First-principles data

| Crystal | Space group | Case | Theory | Remark | Result | expt. |
|---|---|---|---|---|---|---|
| 3R-S2W | - | -2.4% isotropic strain within the (0001) plane | GFN1-xTB (tight binding) | doubtful: it relaxed to a cell whose proportions differ from the given one's by over 8% | volume 16.3 Å^3/atom | unstrained S2W (R3m): volume = 17.74 Å³/atom (diffraction) |
| wurtzite GaN | P63mc | +2.4% uniaxial strain along [1-100], other dimensions held | PBEsol+D3 | - | computed minimum direct band gap 1.751 eV | unstrained GaN (P63mc): band gap = 3.34 eV |
| trigonal SSe3SnZn3 | P3m1, trigonal | - | r2SCAN meta-GGA | - | harmonic average of the effective mass of holes over crystal directions 0.439 m0 | - |
| Cd4ZnSeTe4 | I-4m2 | - | vdW-DF | - | lowest zone-center optical phonon frequency (negative if imaginary) 22.18 cm^-1 | - |
| In5Ga2P3As4 | R3m | - | AK13 | - | electron band mass 0.10 m0 | - |
| V5Sn | Cmmm | - | r2SCAN meta-GGA | - | density of states N(E) averaged over approximately EF ± 0.2 eV 0.864 states/eV per atom; free-carrier plasma energy averaged over all directions 2.989 eV; product of resistivity and electron mean free path, averaged over directions 14.68 10⁻¹⁶ Ω m² | - |
| rutile O2W | - | +1% (100) biaxial strain, out-of-plane dimension fixed | revTPSS | - | density of states N(E) averaged over approximately EF ± 0.2 eV 0.259 states/eV per atom | - |
| cubic Co4N | Pm-3m, cubic | +0.8% isotropic strain within the (001) plane | r2SCAN meta-GGA | - | volume 10.3 Å^3/atom | - |
| hexagonal FrInTe2 | P63/mmc, hexagonal | using the FrLuTe2 cell parameters | r²SCANh | - | computed band gap 1.25 eV | - |
| rhombohedral Ga2Se2Te | R-3m, rhombohedral | - | r²SCAN+rVV10 | - | volume 23.6 Å^3/atom | Ga2Se2Te (I41md): volume = 28.26 Å³/atom (diffraction) |
| orthorhombic NbTa5 | Cmmm, orthorhombic | - | DFT (PBEsol) | - | θD^el 257.0 K | - |
| orthorhombic CuSbSn | Pmn21, orthorhombic | - | DFT (PBEsol) | - | lowest zone-center optical phonon frequency (negative if imaginary) 52.81 cm^-1; electron-phonon mass enhancement parameter λ 0.552; conduction-electron mean free path at 300 K 7.742 nm | - |
| hexagonal Al2InP3 | P6322, hexagonal | - | DFT-LDA | - | density of states N(E) averaged over approximately EF ± 0.4 eV 0.320 states/eV per atom | - |
| monoclinic GeSe4Sn | C2, monoclinic | - | HSE06 hybrid DFT | - | volume 31.0 Å^3/atom | - |
| orthorhombic Cs2Na2PoTe | Imma, orthorhombic | - | HSE06 hybrid DFT | - | computed band gap 2.40 eV | - |
| orthorhombic C5Si4Sn | Imm2, orthorhombic | - | HSE06 hybrid DFT | - | volume 11.2 Å^3/atom | - |
| Pt3Ni2In | P4/mmm | - | HSE06 hybrid DFT | doubtful: the run may have ended in a false, metastable or unconverged electronic or spin state | density of states N(E) averaged over approximately EF ± 0.2 eV 0.263 states/eV per atom; degree of spin polarisation around EF -29.74 % | - |
| monoclinic Ag2BaF8Ti | P2/m, monoclinic | at p = 8 GPa | r2SCAN meta-GGA | - | unit-cell parameter a 4.323 Å; lattice constant b 7.587 Å; c-axis length 5.106 Å; crystal density 5.670 g cm⁻³; mean nearest-neighbor separation 2.059 Å; min. Ba–1NN distance 2.510 Å | - |
| RbMgBi | P4/nmm | -0.75% biaxial strain in the (110) plane | B1WC | - | volume 34.5 Å^3/atom | - |
| dolomite (C2CaMgO6) | - | - | DFT (PBEsol) | without LO-TO splitting | highest Γ-point phonon frequency 1437 cm^-1 | highest zone-centre phonon = 1441 cm⁻¹ (295 K, Raman) |
| orthorhombic LaPdRhY | Amm2, orthorhombic | - | r²SCAN+rVV10 | - | density of states N(E) averaged over approximately EF ± 0.2 eV 0.579 states/eV per atom; mean Fermi velocity ⟨vF⟩ 4.543 10⁵ m/s | - |
| LiNiAl2 | Fm-3m | - | HSE06 hybrid DFT | - | computed band gap 0.00 eV | - |
| PdSnTe | F-43m | - | HSE06 hybrid DFT | - | νH 0.374; longitudinal wave velocity of the polycrystalline aggregate 3.629 km/s; polycrystalline transverse sound velocity 1.629 km/s; θD^el 188.3 K | - |
| rhombohedral AlNi2Sr | R-3m, rhombohedral | - | HSE12 | - | density of states N(E) averaged over approximately EF ± 0.2 eV 0.345 states/eV per atom; mean Fermi velocity ⟨vF⟩ 6.030 10⁵ m/s | - |
| rhombohedral CaO6Sc2Zr | R-3, rhombohedral | - | r2SCAN meta-GGA | without LO-TO splitting | highest Γ-point phonon frequency 699 cm^-1 | - |
| Co3Ni2 | C2/m | - | PET-OMat-S (machine-learned potential) | - | volume 10.8 Å^3/atom | - |
| cubic AlN | Fm-3m, cubic | -0.5% isotropic strain within the (111) plane | r2SCAN meta-GGA | - | computed minimum direct band gap 6.733 eV | AlN (F-43m): smallest direct gap = 5.93 eV (film, spectroscopic ellipsometry) |
| tetragonal CuK4O2STl | P4/mmm, tetragonal | - | PBEsol+U | doubtful | harmonic average of the effective mass of holes over crystal directions 3.130 m0 | - |
| Ti3Co2Ag3 | P-62m | - | PET-OMat-S (machine-learned potential) | - | ΔHf -0.15 eV/atom | - |
| AgAlSe2 | P-4m2 | - | PBEsol on HSE06 bands + SOC | - | orientation-averaged electron mobility at 300 K 618.2 cm² V⁻¹ s⁻¹; μn (⊥ c, T = 300 K) 618.9 cm² V⁻¹ s⁻¹; μe along c at 300 K 616.8 cm² V⁻¹ s⁻¹; hole mobility μh at 300 K (averaged over directions) 41.33 cm² V⁻¹ s⁻¹; hole mobility in the ab plane at 300 K 39.47 cm² V⁻¹ s⁻¹; hole drift mobility μp (∥ c, T = 300 K) 45.06 cm² V⁻¹ s⁻¹ | - |
| La2B3C | Imm2 | - | PET-OMAD-S (machine-learned potential) | - | VRH shear modulus G 182.9 GPa; polycrystalline Young's modulus (Hill) 387.0 GPa; νH 0.058; longitudinal wave velocity of the polycrystalline aggregate 7.451 km/s; polycrystalline transverse sound velocity 5.103 km/s; θD^el 709.3 K | - |
| monoclinic Hf3O8Sn | P2, monoclinic | - | SOGGA11 | - | ΔHf -2.74 eV/atom | - |